[PET-OMat-S (machine-learned potential)] YFe2S3 (space group P-3m1) (remark: not the ground state): volume = 17.1 Å³ per atom
[PBEsol] Zr3NbPd4Ga4 (space group Cm): volume = 16.3 Å³ per atom
[PET-OMAD-S (machine-learned potential)] HgCd2S3 (space group I-4m2): volume = 24.9 Å³ per atom
[LDA] hexagonal lithium phosphide (space group P6_3/mmc): volume = 13.7 Å³ per atom; vs lab value: volume = 14.63 Å³/atom (167 K, diffraction)
[r2SCAN-L] CaRuRhP2 (space group I-4m2): volume = 16.0 Å³ per atom
[HISS] Er2O2S (erbium oxysulfide) (space group P-3m1): volume = 16.0 Å³ per atom
[MS-B86bl] CaBi2HfO6 (space group R3): volume = 15.4 Å³ per atom
[SevenNet-l3i5 (machine-learned potential)] ZrOsSi (space group P-62m): volume = 16.2 Å³ per atom
[HSE06] wurtzite indium arsenide, uniaxially strained by +1% along [11-20]: volume = 28.6 Å³ per atom; vs lab value: unstrained InAs (F-43m): volume = 27.79 Å³/atom (diffraction)
[PET-MAD-S 1.6+D3(BJ) (machine-learned potential)] CsH2P (space group Cm): volume = 21.7 Å³ per atom
[PBEsol] BeZn4Se5 (space group I-4m2): volume = 21.2 Å³ per atom
[PBEsol] CaAs2O6 (space group C2/m) (remark: doubtful): volume = 14.8 Å³ per atom
[rev-vdW-DF2] MgIrRhAl (space group F-43m): volume = 14.0 Å³ per atom
[PET-OMat-S (machine-learned potential)] ordered Sn0.2Ge0.8 (space group Imma), ε_biax = -1.2% in the (100) plane: volume = 25.9 Å³ per atom
[PET-OMat-S (machine-learned potential)] GaAlInB2N5 (space group Cm), ε_biax = -1.6% in the (001) plane: volume = 9.4 Å³ per atom
[optB88-vdW] L12 NbRu3, ε_biax = -2.4% in the (111) plane: volume = 14.3 Å³ per atom
[vdW-DF3-opt1] BVO4 (space group I-4): volume = 13.6 Å³ per atom
[r2SCAN] Ca2Rh6GaSnGe2 (space group P-6m2): volume = 17.8 Å³ per atom
[HSE06+D3(BJ)] TaWS2Se2 (space group P3m1), ε_biax = +3% in the (0001) plane: volume = 19.6 Å³ per atom
[optB88-vdW] TaTe4 (space group P4/mcc): volume = 31.1 Å³ per atom; vs lab value: TaTe4 (P4cc): volume = 28.89 Å³/atom (diffraction)
[PBEsol] Sr2Al2O5 (space group C2/m): volume = 12.6 Å³ per atom
[PBEsol] RuRh4Al5 (space group P4/m): volume = 13.1 Å³ per atom
[MS0] K2ThAu2Te4 (space group C2/m): volume = 35.0 Å³ per atom
[r2SCAN+rVV10] FeNiZn2 (space group P4/mmm): volume = 12.0 Å³ per atom